Calculated properties

When MoReO₆ in P4/mmm (+2.4% (001) biaxial strain) is calculated with PET-OMat-S (machine-learned potential), the mean atomic volume is 14.4 Å^3/atom. When CuAl in P4/mmm (+2% (110) biaxial strain) is calculated with DFT (PBEsol), the density of states within about 0.2 eV of the Fermi energy is 0.324 states/eV per atom, the Fermi velocity averaged over the Fermi surface is 9.637 10⁵ m/s, the strain energy Es is 8.147 meV atom⁻¹ and the average in-plane normal stress (+ tensile, − compressive) is 4.731 GPa. When Mn2P in P-62m (spins ferromagnetic) is calculated with DFT (PBEsol), the a-axis length is 5.997 Å, the c-axis length is 3.215 Å, the ρ is 7.008 g/cm³ and the average nearest-neighbour interatomic distance is 2.292 Å. In experiments on Mn2P (P-62m), a = 6.081, c = 3.46 Å (Guinier X-ray powder diffraction) and the density is 6.333 g/cm³ (X-ray). We ran DFT (PBE) on TiSc₃N₄ in Pm3̄m and found that its mean atomic volume is 11.0 Å^3/atom. When ordered Mg₀.₅Zn₀.₅O in P3m1 (-3% [0001] uniaxial strain, lateral dimensions fixed) is calculated with SevenNet-l3i5 (machine-learned potential), the lowest Γ-point phonon frequency excluding acoustic modes (imaginary reported as negative) is 132.2 cm⁻¹. We ran DFT (PBE) on Al₃N₂As in P3m1 and found that its mean atomic volume is 13.9 Å^3/atom. When TiSiO4 in P2 (-3.6% uniaxial strain along [010]) is calculated with rigid-ion Morse (force field), the strain energy Es is 5.564 meV atom⁻¹ and the uniaxial stress (tension positive) is -2.917 GPa. We ran PBE+D3(BJ) on γ-Si₃N₄ in Fd3̄m (+1.6% (001) biaxial strain) and found that its calculated bandgap energy is 3.03 eV. In the lab, unstrained Si3N4 (Fd-3m) shows a band gap of 5.05 eV. When KNbCl6 in F-43m (+1.6% biaxial strain in the (001) plane) is calculated with DFT-LDA, the mean atomic volume is 27.0 Å^3/atom. We ran r2SCAN+rVV10 on SbGaSeTe2 in R3m (remark: doubtful: it includes the strain energy of another functional's geometry) and found that its ΔHf is -0.23 eV per atom. We ran PBE+U on Mn₂Li₂Ge₂O₇ in Ama2 and found that its mean atomic volume is 14.6 Å^3/atom. We ran EAM (force field) on AlCu₃Ag₄ in Pmm2 (+3% (100) biaxial strain) and found that its strain energy Es is 14.53 meV atom⁻¹ and its average in-plane normal stress (+ tensile, − compressive) is 4.986 GPa.